compound	symmetry	theory	result	experiment
orthorhombic perovskite LaGaO3	-	r2SCAN+D4	static dielectric constant κ 26.3	static permittivity = 27 (by microwave measurement, on a polycrystal)
rhombohedral KCu4P3	R-3m	DFT-PBEsol	c33 114.6 GPa; c44 29.07 GPa; Poisson's ratio from the Hill-averaged bulk and shear moduli 0.315; speed of sound (longitudinal, polycrystalline) 4.803 km/s; vt (polycrystal) 2.494 km/s; θD from the mean sound velocity 324.0 K	-